We ran DFT-r2SCAN on TiCu2Al in Fm-3m (-1.5% uniaxial strain along [110]) (remark: without LO-TO splitting) and found that its highest Γ-point phonon frequency is 311 cm^-1.

We ran DFT-r2SCAN on LiPd5As in P4/mmm (remark: without LO-TO splitting) and found that its highest Γ-point phonon frequency is 323 cm^-1.

We ran DFT-PBEsol on ZnPb3S3Se in R3m, #160 (remark: without LO-TO splitting) and found that its highest Γ-point phonon frequency is 243 cm^-1.

When Hg3CdSe4 in R3m (on the lattice of Hg3ZnSe4) is calculated with DFT-PBEsol (remark: without LO-TO splitting), the highest Γ-point phonon frequency is 199 cm^-1.

We ran r²SCAN+rVV10 on Ge3Te4 in R-3m (on the lattice of Sn3Te4) (remark: without LO-TO splitting) and found that its highest Γ-point phonon frequency is 180 cm^-1.

When CsKH2Br4 in I422, #97 is calculated with DFT-PBEsol (remark: doubtful: two programs disagree under PBEsol; without LO-TO splitting), the highest Γ-point phonon frequency is 1002 cm^-1.

We ran DFT-r2SCAN on Na3ScP2O8 in C2/m, #12 (remark: without LO-TO splitting) and found that its highest Γ-point phonon frequency is 1180 cm^-1.

When hafnium tetrachloride in I-42m, #121 (lattice parameters set to TiCl4 values) is calculated with PET-OMAD-S+D3(BJ) (machine-learned potential) (remark: without LO-TO splitting), the highest Γ-point phonon frequency is 385 cm^-1.

When CoAlGe in P4/nmm, #129 ((110) plane strained biaxially by +2%) is calculated with DFT-r2SCAN (remark: without LO-TO splitting), the highest Γ-point phonon frequency is 339 cm^-1.

We ran DFT-r2SCAN on BiSO in I4/mmm, #139 (remark: without LO-TO splitting) and found that its highest Γ-point phonon frequency is 518 cm^-1.

We ran DFT-r2SCAN on tungsten trioxide in P-42_1m, #113 ((100) plane strained biaxially by -0.75%) (remark: without LO-TO splitting) and found that its highest Γ-point phonon frequency is 1047 cm^-1.

When B5N2As3 in Imm2, #44 is calculated with PET-MAD-S 1.6 (machine-learned potential) (remark: without LO-TO splitting), the highest Γ-point phonon frequency is 950 cm^-1.

When ScAgZnSn in Pmmm, #47 is calculated with DFT-PBEsol (remark: without LO-TO splitting), the highest Γ-point phonon frequency is 245 cm^-1.

We ran PET-OMAD-S (machine-learned potential) on Mg2ScPd3 in P4/mmm, #123 (+3% strain along the [110] axis, no transverse cell relaxation) (remark: without LO-TO splitting) and found that its highest Γ-point phonon frequency is 290 cm^-1.

When Ba2LaBiO6 in C2/m, #12 is calculated with HSE12 (remark: without LO-TO splitting), the highest Γ-point phonon frequency is 682 cm^-1.

When MgRh5 in R32, #155 (under 12 GPa pressure) is calculated with DFT-r2SCAN (remark: without LO-TO splitting), the highest Γ-point phonon frequency is 356 cm^-1.

When TaCr2 in Fd-3m, #227 is calculated with DFT-r2SCAN (remark: without LO-TO splitting), the highest Γ-point phonon frequency is 416 cm^-1.

When MgZr3N in Pmmm, #47 is calculated with DFT-HSE06 (remark: without LO-TO splitting), the highest Γ-point phonon frequency is 588 cm^-1.

We ran DFT-PBEsol on inverse Heusler Mn2RuSn (remark: doubtful: the cells may be in different spin or electronic states, so their differences needn't come from the stated change; without LO-TO splitting) and found that its highest Γ-point phonon frequency is 239 cm^-1.

We ran PET-MAD-S 1.6 (machine-learned potential) on V4SiSnC2 in P-6m2 (remark: without LO-TO splitting) and found that its highest Γ-point phonon frequency is 634 cm^-1.

We ran DFT-r2SCAN on LuCuO2 in P63/mmc (remark: without LO-TO splitting) and found that its highest Γ-point phonon frequency is 743 cm^-1.

In the lab, MgS (Fm-3m) at ambient pressure shows a highest zone-centre phonon of 240 cm⁻¹ (infrared spectroscopy). When magnesium sulfide in P6_3mc, #186 (under 10 GPa pressure) is calculated with DFT-PBEsol (remark: without LO-TO splitting), the highest Γ-point phonon frequency is 480 cm^-1.

When hcp ruthenium (uniaxial strain ε = -3% along [11-20]) is calculated with DFT-PBEsol (remark: without LO-TO splitting), the highest Γ-point phonon frequency is 262 cm^-1.

We ran DFT-r2SCAN on BeCdSeTe in Pmm2, #25 ((100) plane strained biaxially by +0.5%) (remark: without LO-TO splitting) and found that its highest Γ-point phonon frequency is 456 cm^-1.